Simulation summary

We ran DFT-PBEsol on Ag2 O4 Rb2 Th1 [C2/m, #12] (fixed Rb₂Na₂ThO₄ cell) and found that its static εr is 12.9.
We ran PET-OMAD-S (machine-learned potential) on In4 N1 Sb3 [Pmm2, #25] and found that its average volume per atom is 28.5 Å3/atom.
When Se2 Ti1 [Fd3̄m, #227] is calculated with MS0, the average volume per atom is 23.0 Å3/atom. When Se2 Ti1 (P-3m1) is measured, the volume is 21.60 Å³/atom (diffraction).
We ran DFT (r2SCAN) on ZrAu2Al [Fm-3m] and found that its DOS within ~0.2 eV of EF is 0.315 states/eV per atom and its average electron speed at the Fermi level is 7.598 10⁵ m/s.
We ran DFT-PBEsol on Mg1 S6 Ta2 [C2/m, #12] (remark: without LO-TO splitting) and found that its highest Γ-point phonon frequency is 482 cm⁻¹.
When Cd2 S1 Se3 Zn2 [P3m1, #156] is calculated with DFT-PBEsol (remark: doubtful), the static εr is 10.4.
When As4 Ga8 P3 Sb1 [Pm, #6] is calculated with LAK (remark: doubtful: it includes the strain energy of another functional's geometry), the formation energy from the elements is -0.45 eV per atom.
When zircon-type HfSiO₄ is calculated with RS-DDH, the theoretical band gap Eg is 8.02 eV. As measured, HfSiO4 (amorphous) has a band gap of 6.0 eV.